Simulation summary

Formula & Symmetry & Case & Functional & Result & experiment \\
\hline
SnPtS4 & - & sheet & BLYP & ionization potential (IP) 6.02 eV & - \\
Janus SnSSe & P3m1 & +3.6% uniaxial strain parallel to [112̄0] & GW (G₀W₀@PBE) & theoretical bandgap energy 0.91 eV & SnSSe (alloy, P-3m1): band gap 1.59 eV (nanostructure, diffuse reflectance) \\